DFT results

crystal; symmetry; system; theory; remark; result; expt.
Eu2CN2Cl2 (100) surface; C2/m; thickness t = 9.4 Å; HSE12; -; E_vac − E_VBM 3.46 eV; -
La2Pt4Zn3Al; P-4m2; neutral Zn vacancy (5-fold site), 30-atom cell, from the pure elements; PBEsol; -; ΔEf 1.22 eV; -
InAu2SbBi2; -; (11-20)-oriented film, roughly 9 angstroms thick, using the ordered phase's crystallographic axes; SG4; doubtful; electronic density of states near the Fermi level (within about 0.2 eV) 0.488 states/eV per atom; -
B4AlSbP2As2; Imm2; -; r²SCAN; -; calculated electronic band gap 0.00 eV; -
ScTiO; P4/nmm; neutral vacancy on the Sc sublattice (V_Sc), 24-site supercell; HSE06; -; electronic density of states near the Fermi level (within about 0.4 eV) 0.424 states/eV per atom; -
CuNiV2O7; Cc; -; AM05; doubtful: the run may have ended in a false, metastable or unconverged electronic or spin state; maximum site-projected spin moment 1.449 μ_B; -
Mg2FeCo3; R-3m; Zn substitutional on Co (Zn_Co), substituted fraction x = 1/12; PBEsol; -; "a 4.828 Å; lattice constant c 11.59 Å; mean distance between the dopant and its 6 nearest neighbours 2.451 Å; relative change in volume per atom 1.414 %"; -
Zr3Ni; Cmcm; Cu substituting for Ni, 1 in 6; r2SCAN+rVV10; -; substitutional energy 0.71 eV; -
scheelite-type zirconium(IV) silicate; -; -; DSH; -; "calculated largest spacing between adjacent energy levels near the Fermi level 7.360 eV; calculated HOMO-LUMO energy gap ΔEHL 7.360 eV"; ZrSiO4 (I41/amd): band gap = 7.1 eV (estimate from synchrotron-excited luminescence spectra)
Ge8S3Te5; Pm; neutral H in an interstitial position (H_i), 32-atom cell, chemical potentials of the pure elements; HSE06; doubtful: it includes the strain energy of another functional's geometry; ΔEf 1.48 eV; -
pyrite-type magnesium ditelluride (110) surface; Pa-3; thickness t = 9.9 Å; revTPSS; -; electron affinity (EA) 3.82 eV; -
La8Ga2Si; P-1; neutral vacancy on the La sublattice (V_La) (next to 1 Ga, 3 La and 2 Si), 33-site supercell; HSE03; -; electronic density of states near the Fermi level (within about 0.4 eV) 0.884 states/eV per atom; -
MgIn2; Cm; (010) surface, 8.4 Å film; r²SCAN; doubtful; electronic density of states near the Fermi level (within about 0.2 eV) 0.402 states/eV per atom; -
ScRhPtIn; -; (100) film, about 11 Å thick, with Sn for the outermost In; r²SCAN; -; WF 4.00 eV; -
Ca4N2ClI (11-20) surface; R-3m; thickness t = 5.5 Å; SOGGA; -; electron affinity (EA) 2.37 eV; -
W3MoC4; -; (100) film, about 7 Å thick ({11-20} on the underlying hexagonal axes); HSE06; doubtful; electronic density of states near the Fermi level (within about 0.2 eV) 0.247 states/eV per atom; -
cubic dimagnesium germanide; -; Bi substitutional on Mg (Bi_Mg), substituted fraction x = 1/32; optB88-vdW; doubtful: it includes the strain energy of another functional's geometry; substitutional energy 1.96 eV; -
NbNiSi (100) surface; P4/nmm; thickness t = 5.3 Å; LDA; -; WF 4.62 eV; -
C40 NbSi2; P6422; (11-20) surface, 8.7 Å film; r2SCAN+SOC; doubtful: it includes the strain energy of another functional's geometry; surface energy γ 2.09 J/m^2; -
Zr8Zn7Cu; Fd-3m; pair in the far arrangement; HISS; doubtful: it includes the strain energy of another functional's geometry; E(pair) − E(isolated defects) 0.092 eV; -
AgInSn; F-43m; Cd substitutional on In (Cd_In), substituted fraction x = 1/8; TPSS; doubtful; electronic density of states near the Fermi level (within about 0.4 eV) 0.387 states/eV per atom; -
ZrPtSe2Te2; P3m1; Sb substitutional on Se (Sb_Se) (next to 3 Zr), substituted fraction x = 1/8; MACE-MPA-0 (machine-learned potential); doubtful: it includes the strain energy of another functional's geometry; substitutional energy 1.97 eV; -
SrH2S2; P-3m1; neutral vacancy on the H sublattice (V_H), 45-site supercell; r2SCAN+D3(BJ); doubtful: differences from other cells or methods may come from unequal k-meshes, smearings or other settings; maximum site-projected spin moment 0.762 μ_B; -
Zr3TiO8; Fmm2; Bi substitutional on Zr (Bi_Zr) (4-fold site), substituted fraction x = 1/6; LAK; -; "net spin magnetization integrated over the cell 1 μ_B; maximum site-projected spin moment 0.144 μ_B"; -
Zr4Sn; Imma; Y substitutional on Zr (Y_Zr) (11-fold site), Y doping level: 12.5%; HSE06; -; electronic density of states near the Fermi level (within about 0.4 eV) 0.812 states/eV per atom; -
Ba5Sr5Mg2; C2/m; neutral Sr vacancy (12-fold site), 36-atom cell; r²SCAN; -; electronic density of states near the Fermi level (within about 0.4 eV) 1.342 states/eV per atom; -
Sc2AgGa (110) surface; P4/mmm; thickness t = 7.0 Å; r2SCAN+SOC; -; WF 3.73 eV; -
Ca3HfZr2N6; C2/m; -; RS-DDH; -; "calculated largest spacing between adjacent energy levels near the Fermi level 1.296 eV; calculated HOMO-LUMO energy gap ΔEHL 1.296 eV"; -
Ba3Ge2Si2; Immm; As substitutional on Si (As_Si), substituted fraction x = 1/10; PET-OMAD-S (machine-learned potential); -; substitutional energy -0.52 eV; -
SrCaNH; Imma; -; r²SCAN; doubtful; mh* (harmonic average over directions) 3.168 m0; -
Ti2AlN; P63/mmc; Mo substitutional on Al (Mo_Al), substituted fraction x = 1/8; PBEsol; -; substitutional energy 1.48 eV; -
YMn2Pd9; P4/mmm; Li substitutional on Pd (Li_Pd) (site 2 of 4), substituted fraction x = 1/18; PBEsol+DMFT; not the ground state; "largest long-lived d-shell local moment in the paramagnetic state 4.055 μ_B; largest instantaneous d-shell moment m_inst 4.139 μ_B"; -